crystal & symmetry & case & observed & theory & remark & result \\
\hline
GaInP2 & P-4m2 & on the lattice of InGaAs2 & - & GGA-PBEsol & - & lowest zone-center optical phonon frequency (negative if imaginary) 84.26 1/cm \\
gallium-I & - & +1% biaxial strain in the (100) plane & - & SevenNet-0 (machine-learned potential) & doubtful: it relaxed to a cell whose proportions differ from the given one's by over 8% & lowest zone-center optical phonon frequency (negative if imaginary) 59.93 1/cm \\
BiCs2F6Na & Fm-3m & on the lattice of Cs2CuBiF6 & - & GGA-PBEsol & - & lowest zone-center optical phonon frequency (negative if imaginary) 49.95 1/cm \\
CdHgTe2 & P3m1 & at 4 GPa & - & Stillinger-Weber (force field) & - & lowest zone-center optical phonon frequency (negative if imaginary) 45.37 1/cm \\
Cd2HgS2Se & P3m1 & -0.8% biaxial strain in the (0001) plane & - & PET-OMAD-S (machine-learned potential) & - & lowest zone-center optical phonon frequency (negative if imaginary) 23.99 1/cm \\
Al2AsP & P-4m2 & +4.5% shear strain between [001] and [110] & - & GGA-PBE & - & lowest zone-center optical phonon frequency (negative if imaginary) 86.98 1/cm; orientationally averaged electronic relative permittivity ε_r,∞ 8.879 \\
CuAu-ordered GaAlN2 & P-4m2 & -3% uniaxial strain along [001] & - & PET-OMat-S (machine-learned potential) & - & lowest zone-center optical phonon frequency (negative if imaginary) 257.1 1/cm \\
FeOCl-type titanium nitride bromide & - & -4.5% uniaxial strain along [001], other dimensions held & - & vdW-DF-C09 & - & lowest zone-center optical phonon frequency (negative if imaginary) 81.88 1/cm \\
zinc selenide & P63mc & on the lattice of ZnS & - & GGA-PBE & - & lowest zone-center optical phonon frequency (negative if imaginary) 27.80 1/cm \\
arsenopyrite iron arsenic sulfide & - & -1.5% biaxial strain in the (100) plane & - & GGA-PBE & doubtful & lowest zone-center optical phonon frequency (negative if imaginary) 140.8 1/cm; orientationally averaged electronic relative permittivity ε_r,∞ 24.16; polarization-averaged long-wavelength refractive index 4.915 \\
collapsed tetragonal Ca122 & - & -1.6% biaxial strain in the (110) plane & - & PET-OMat-S (machine-learned potential) & - & lowest zone-center optical phonon frequency (negative if imaginary) 150.7 1/cm \\
niobium disulfide & P-3m1 & - & - & r²SCAN+rVV10 & - & lowest zone-center optical phonon frequency (negative if imaginary) 220.2 1/cm \\
GePtRuSi & P21 & - & - & PET-OMat-S (machine-learned potential) & - & lowest zone-center optical phonon frequency (negative if imaginary) 57.28 1/cm \\
spinel magnesium orthogermanate & - & +1% biaxial strain in the (110) plane & unstrained Mg2GeO4 (Fd-3m): refractive index 1.769 (powder, at 589 nm, grain immersion in white light) & GGA-PBEsol & - & lowest zone-center optical phonon frequency (negative if imaginary) 197.5 1/cm; orientationally averaged electronic relative permittivity ε_r,∞ 3.401; polarization-averaged long-wavelength refractive index 1.844 \\
B3 aluminum antimonide & - & -1.6% uniaxial strain along [110] & - & PBE+D3(BJ) & - & lowest zone-center optical phonon frequency (negative if imaginary) 318.3 1/cm \\
ZnO & F-43m & +1.8% shear strain between [001] and [110] & - & GGA-PBEsol & - & lowest zone-center optical phonon frequency (negative if imaginary) 384.5 1/cm \\
CuPt-ordered InAlP2 & R3m & - & - & GGA-PBE & - & lowest zone-center optical phonon frequency (negative if imaginary) 78.28 1/cm; orientationally averaged electronic relative permittivity ε_r,∞ 9.464 \\
titanium monosilicide & Cmmm & -3.6% uniaxial strain along [001], other dimensions held & - & MACE-MPA-0 (machine-learned potential) & - & lowest zone-center optical phonon frequency (negative if imaginary) 174.3 1/cm \\
Al6AsP3Sb2 & Pm & - & - & SevenNet-0 (machine-learned potential) & - & lowest zone-center optical phonon frequency (negative if imaginary) 50.48 1/cm \\
fluorite titanium dioxide & Fm-3m & - & TiO2 (anatase, I41/amd): refractive index 2.55 (visible); TiO2 (rutile, P42/mnm): electronic permittivity 7 (single crystal, direction not clearly stated), size of the birefringence 0.28 (at 589 nm) & GGA-PBE & - & lowest zone-center optical phonon frequency (negative if imaginary) -84.84 1/cm; orientationally averaged electronic relative permittivity ε_r,∞ 10.11; polarization-averaged long-wavelength refractive index 3.180; double refraction (n_e − n_o) 0.000 \\
titanium aluminide & P4/nmm & - & - & GGA-PBEsol & - & lowest zone-center optical phonon frequency (negative if imaginary) 105.0 1/cm \\
rhombohedral aluminum carbide & - & +3% biaxial strain in the (0001) plane & - & vdW-DF & - & lowest zone-center optical phonon frequency (negative if imaginary) 172.4 1/cm \\
Fe7Ru & P-6m2 & - & - & GGA-PBEsol & - & lowest zone-center optical phonon frequency (negative if imaginary) 158.7 1/cm \\
Cs2CdPbI6 & Fm-3m & - & - & LDA & - & lowest zone-center optical phonon frequency (negative if imaginary) -30.27 1/cm \\